Calculated properties

Compound & Space group & Case & Method & Remark & Result & expt. \\
\hline
ordered CdSe0.625Te0.375 & P3m1 & neutral native selenium interstitial, 48-atom cell & HSE06 & - & largest shift of a host atom 1.001 Å & - \\
Cd3Hg2ZnSe6 & Pm & antimony-on-selenium substitution (site 5 of 6), 1 in 12 & PBEsol+D3 & doubtful: the moment doesn't fit the electron count, so bands are partly filled on this k-mesh & computed gap between filled and empty levels 0.000 eV & - \\
MoAs2 & Cmc21 & - & r2SCAN & - & lattice constant a 3.275 Å; lattice constant b 11.76 Å; lattice constant c 5.321 Å & - \\
Pb2MoO5 & I4mm & - & ωB97X & - & computed band gap 7.95 eV & Pb2MoO5 (C2/m): band gap = 4.25 eV (single crystal, optical absorption edge) \\
Np2Rh2In & P4/mbm & (100)-oriented surface, 11.2 Å film & PBEsol & - & net moment 1.39 μB/atom & - \\
ordered Mg0.5Cd0.5S & Cm & (010)-oriented surface, 6.1 Å film & r2SCAN & - & ionization energy 6.26 eV & - \\
Zr2Si & I4/mmm & - & PET-MAD-S 1.6 (machine-learned potential) & - & volume 19.8 Å³/atom & Zr2Si (I4/mcm): volume = 19.29 Å³/atom (diffraction) \\
Y3Pd2Ga3Ge & P-62m & - & r2SCAN & - & computed band gap 0.00 eV & - \\
Ca3Y3As2PS3 & Cm & - & AM05 & doubtful & mean electron mass 0.28 m_e & - \\
Cs2Rb2TeSSe4 & Cm & - & MACE-MPA-0 (machine-learned potential) & - & energy of formation -0.82 eV/atom & - \\
Nb4CrN5 & I4/m & - & r2SCAN & without LO-TO splitting & top optical phonon 619 cm-1 & - \\
ScSbSe & P4/nmm & - & HISS & - & density of states within about 0.2 eV of the Fermi level 0.334 states/eV per atom & - \\
CaPS3 & R-3 & neutral phosphorus-on-sulfur antisite, 40-atom cell, from the pure elements & MACE-MPA-0+D3(BJ) (machine-learned potential) & - & defect formation energy 2.29 eV & - \\
Ca4Mg3 & R-3 & - & HISS & - & density of states within about 0.4 eV of the Fermi level 0.688 states/eV per atom & - \\
MnCo4Ni8 & C2/m & (100) surface, 7.8 Å film & r2SCAN & - & net moment 1.36 μB/atom & - \\
MoIrSi & Pnma & gallium-on-silicon substitution, 1 in 8 & r2SCAN & - & lattice constant a 6.292 Å; lattice constant b 3.819 Å; lattice constant c 7.111 Å; mean distance from the doped site to its 9 nearest neighbours 2.584 Å; change in volume per atom 0.877 % & - \\